Q: What does r²SCAN give for Heusler TiCo2Al [Fm-3m]?
A: The density of states N(E) averaged over approximately EF ± 0.2 eV is 0.294 states/eV per atom, the average Fermi velocity is 4.583 10⁵ m/s, the degree of spin polarisation around EF is 98.96 % and the highest spin moment of any atom is 0.817 μB.
Measurements on it find an ordered moment of 0.35 μB (for Co).

Q: What does BEEF-vdW give for Cu substituting for Rh in TaRh₂Zn [I4/mmm] (1 out of 16)?
A: The ΔE_sub is 1.60 eV.

Q: What does PET-OMAD-S (machine-learned potential) give for Cd₂Zn₃S₂Se₃ (11-20) [R3m] (8.0 Å slab)?
A: The surface energy σ is 0.34 J/m².

Task: estimate the Stillinger-Weber (force field) result for Hg₂Zn₃Se₂Te₃ [R3m].
Answer: lowest zone-center optical phonon frequency (negative if imaginary) 28.21 1/cm

Task: estimate the HSE06 result for Ti₄InGeN₂ (11-20) [P-6m2] (7.6 Å slab).
Answer: computed energy gap 0.00 eV

Q: What does MACE-MPA-0 (machine-learned potential) give for the (101) surface of Ir8Pt [I4/mmm] (10.4 Å film)?
A: The surface energy σ is 2.79 J/m².

Task: estimate the LDA result for the (100) surface of In4GaNAs4 [I-4] (18.2 Å film) (remark: doubtful: it includes the strain energy of another functional's geometry).
Answer: surface energy σ 1.00 J/m²

Q: What does r²SCAN give for the (100) surface of Sr4BiBr5 [C2/m] (9.2 Å film)?
A: The surface energy σ is 0.17 J/m².